DFT results

Within r2SCAN+U, Rb3Mn2F7 (I4/mmm) is found to have a density of 4.13 g/cm³ and an energy above competing phases of 0 meV/atom.
Within DFT-PBE, ScHfFe3Ir (P6_3mc) is found to have a largest atomic moment of 1.62 μB, a magnetisation of 0.00 T, a size of the spin polarisation at Fermi level of 0.0 % and a lead of parallel spins over the best other order of -38 meV per magnetic atom.
ScFe2H4 (I4_1/a) was studied in DFT (r2SCAN), where its largest atomic moment equals 2.52 μB, its magnetisation equals 1.16 T, its size of the spin polarisation at Fermi level equals 40 % and its lead of parallel spins over the best other order equals 161 meV per magnetic atom.
K3FeO4 (I-42m) was studied in DFT-PBE, where its net moment equals 0.0 μB per atom.
TiMoN2 (P6_3/mmc) (spin polarization neglected) was studied in DFT (r2SCAN), where its density equals 7.27 g/cm³, its cohesive energy equals 6.09 eV/atom and its states at Fermi level equals 0.434 per eV per atom.
Within DFT-PBE, Sm2O3 (P-3m1) is found to have a density of 7.73 g/cm³ and an energy above competing phases of 40 meV/atom. Measurements on Sm2O3 (phase not stated) find a density of 7.43 g/cm³ (approximate).
Sr4Mn2O7 (C2/m) was studied in DFT (r2SCAN), where its volume equals 14 Å³ per atom.
Within r2SCAN+U, K2Fe2O5 (C2/m) is found to have a largest atomic moment of 2.96 μB, a magnetisation of 0.00 T and a lead of parallel spins over the best other order of -91 meV per magnetic atom.
Within hybrid DFT (HSE06), Ag2O3 (Fdd2) (spin polarization neglected) is found to have a volume of 13 Å³ per atom. Measurements on Ag2O3 (Fdd2) find a volume of 12.36 Å³/atom (diffraction).
low-cristobalite AlPO4 (C222_1) was studied in DFT (r2SCAN), where its bulk modulus equals 12 GPa. Measurements on AlPO4 (berlinite, P3121) find a bulk modulus of 36 GPa (single crystal, isothermal, pressure derivative assumed 4, static compression).
Within r2SCAN+U, CrF2 (Cmce) is found to have a lead of parallel spins over the best other order of -107.6 meV per magnetic atom.
Pr3Lu2Au4 (P6_3/mcm) was studied in DFT (r2SCAN), where its volume equals 26 Å³ per atom.